Crystal & Symmetry & System & Theory & Remark & Result & measured \\
\hline
rhombohedral InGa₂AlAs₄ & R3m & - & GFN1-xTB (tight binding) & without LO-TO splitting & ω_max(Γ) 327 cm^-1 & - \\
orthorhombic BaMg₂S₃ & Immm & - & WC & doubtful: it includes the strain energy of another functional's geometry & formation enthalpy -1.70 eV/atom & - \\
hexagonal TiZnAl & P6̄m2 & - & HSEsol & - & Debye temperature from elastic constants 570.9 K & - \\
cubic TiAuAl & F4̄3m & on the lattice of HfAuAl & DFT (r2SCAN) & - & average distance from each atom to its closest neighbor 2.706 Å; average Ti-site bond length (4 nearest neighbors) 2.706 Å & - \\
RaSrBr4 & R-3m & +2% biaxial strain in the (0001) plane & r²SCAN+rVV10 & - & calculated band gap 4.54 eV & - \\
trigonal Ga₂B₄As₃Sb₃ & P3m1 & - & hybrid DFT (HSE06) & - & cell volume per atom 18.8 A^3/atom & - \\
monoclinic TaPtSe₃Te & Cm & -3.6% biaxial strain in the (100) plane, other dimensions held & r²SCAN+D3(BJ) & - & E_strained − E_unstrained 30.23 meV atom⁻¹; mean in-plane stress (negative in compression) -6.272 GPa & - \\
MnCo & Pmma & +1% biaxial strain in the (001) plane & hybrid DFT (HSE06) & - & cell volume per atom 10.0 A^3/atom & - \\
YTaAs & I4/mmm & +1.5% biaxial strain in the (001) plane & PET-OMAD-S (machine-learned potential) & - & minimum optical phonon frequency ω_min at the Γ point (imaginary modes negative) 108.1 cm^-1 & - \\
2H beta-gallium monoselenide & - & +2% biaxial strain in the (10-10) plane & PBEsol+D3(BJ) & - & cell volume per atom 23.8 A^3/atom & unstrained GaSe (P63/mmc): volume = 24.24 Å³/atom (diffraction) \\
tetragonal Sc₆CoNi₃Zn₂ & I4mm & -0.8% biaxial strain in the (001) plane & MACE-MPA-0 (machine-learned potential) & without LO-TO splitting & ω_max(Γ) 217 cm^-1 & - \\
tetragonal RhCo₃Al₄ & P4/mmm & - & hybrid DFT (HSE06) & - & formation enthalpy -0.67 eV/atom & - \\
hexagonal LaIrZn & P6̄m2 & +0.8% uniaxial strain along [1-100] & DFT (LDA) & - & calculated band gap 0.00 eV & - \\
trigonal YLaAl₂Si₂ & P3̄m1 & on the lattice of CaLaAl2Si2 & DFT (PBEsol) & doubtful & ω_p (basal plane) 2.853 eV & - \\
rhombohedral In₅P₄Sb & R3m & - & DFT (PBEsol) & doubtful & average lattice thermal conductivity at 300 K 11.56 W m-1 K-1; lattice thermal conductivity κ_L along c at 300 K 6.890 W m-1 K-1; orientation-averaged phonon thermal conductivity at 300 K for isotopically pure material 11.60 W m-1 K-1 & - \\
monoclinic Au₂P₂SeS₃ & Cm & - & MS-B86bl & doubtful: it includes the strain energy of another functional's geometry & formation enthalpy 0.00 eV/atom & - \\
orthorhombic WGe₅C₆ & C222 & at 12 GPa & DFT (PBEsol) & - & minimum optical phonon frequency ω_min at the Γ point (imaginary modes negative) 130.7 cm^-1 & - \\
trigonal FrK₂H₃ & P3̄m1 & - & r²SCAN+rVV10 & - & cell volume per atom 25.5 A^3/atom & - \\
monoclinic V₂Ti₂CN & Pm & - & hybrid DFT (HSE06) & - & DOS near E_F (about ±0.2 eV) 0.343 states/eV per atom & - \\
cubic LiMgZrAu & F4̄3m & - & DFT (PBEsol) & - & bulk elastic modulus 94 GPa & - \\
orthorhombic zirconium monoboride & Cmcm & - & DFT (r2SCAN) & - & density ρ 6.252 g/cm³; average distance from each atom to its closest neighbor 2.220 Å; average distance from Zr to its 7 nearest neighbors 2.594 Å & ZrB (cubic, Fm-3m): density = 6.7 g/cm³ (theoretical density) \\
rhombohedral Ga₅N₂P₂As & R3m & - & DFT (r2SCAN) & - & minimum optical phonon frequency ω_min at the Γ point (imaginary modes negative) 54.54 cm^-1 & - \\
monoclinic yttrium pentaphosphide & P2₁/m & -1.6% uniaxial strain along [010] & DFT (r2SCAN) & - & cell volume per atom 20.3 A^3/atom & - \\
tetragonal HfNiSi₂ & P4/nmm & - & DFT (r2SCAN) & - & cell volume per atom 14.8 A^3/atom & - \\